## trigonal Al5InP2As4 in No. 156, uniaxial strain ∥ [1-100]: +2%
HSE06 results
volume: 23 Å³/atom

## rutile WO2 in P42/mnm, -0.5% biaxial strain in the (100) plane
OFR2 results
volume: 11 Å³/atom
experiment: unstrained WO2 (P21/c): volume 11.09 Å³/atom (diffraction)